When a titanium-on-tantalum substitution (TiTa) in D022 TaPd3 (site fraction 1/9) is calculated with hybrid DFT (HSE06), the near-Fermi-level density of states (DOS, window half-width ≈ 0.4 eV) is 0.282 states/eV per atom.
We ran rev-vdW-DF2 on HfPtAl (P31m) and found that its near-Fermi-level density of states (DOS, window half-width ≈ 0.4 eV) is 0.433 states/eV per atom.
When neutral interstitial palladium (Pd_i) in YPd8Ga4 (C2/m) (26-atom host supercell) is calculated with DFT (r2SCAN), the near-Fermi-level density of states (DOS, window half-width ≈ 0.4 eV) is 0.359 states/eV per atom.
We ran BEEF-vdW on a tin-on-indium substitution (SnIn) in Pd4In3 (R-3) (site fraction 1/12) and found that its near-Fermi-level density of states (DOS, window half-width ≈ 0.4 eV) is 0.348 states/eV per atom.
When Ba2CuAg3O4 (C2/m) is calculated with hybrid DFT (HSE06), the strong-absorption onset (α = 10 μm⁻¹) is 3.591 eV, the reflectivity R(λ = 589 nm) is 15.63 %, the refractive index at a wavelength of 589 nm is 2.308, the imaginary part of the refractive index at 589 nm is 0.000, the refractive index at a wavelength of 193 nm is 1.858 and the imaginary part of the refractive index at 193 nm is 1.381.
We ran hybrid DFT (HSE06) on Ga substituting for Si in Lu2SiO5 (P21/c) (1 in 4) and found that its calculated largest gap near E_F is 3.829 eV, its calculated energy of the lowest unoccupied state relative to the highest occupied state is 1.965 eV, its total spin magnetic moment of the cell is 1 Bohr magnetons and its largest local spin magnetic moment μ_spin is 0.562 Bohr magnetons. In experiments on undoped Lu2SiO5 (C2/c), the optical gap is 6.6 eV (8 K).
We ran TM on the (100) surface plane of Sr2ZnNAs (P2_1/m) (19.5 Å thick) (remark: doubtful: it includes the strain energy of another functional's geometry) and found that its surface formation energy is 0.69 J/m2.
We ran DFT (LDA) on the (001) surface plane of CaNi4Si6 (I-42m) (12.6 Å thick) (remark: doubtful: it includes the strain energy of another functional's geometry) and found that its surface formation energy is 1.43 J/m2.
When Sr2CeO4 (Pbam) is calculated with DFT (r2SCAN), the mean atomic volume is 16.3 Å³ per atom.
We ran DFT (PBEsol) on Fe2NiB (Pnma) and found that its unit-cell edge length a is 5.273 angstrom, its lattice parameter b is 6.503 angstrom, its unit-cell parameter c is 4.347 angstrom, its D_calc is 8.074 g/cm^3, its ⟨d_NN⟩ is 2.037 angstrom and its min. internuclear distance is 2.013 angstrom.
We ran DFT (r2SCAN) on Ba2Zn3HgAl2Ge2 (C2) and found that its E_f is -0.39 eV atom⁻¹.
When a nickel-on-copper substitution (NiCu) in Y2AuCuSi2 (P-6m2) (site fraction 1/4) is calculated with DFT (r2SCAN), the near-Fermi-level density of states (DOS, window half-width ≈ 0.4 eV) is 0.386 states/eV per atom.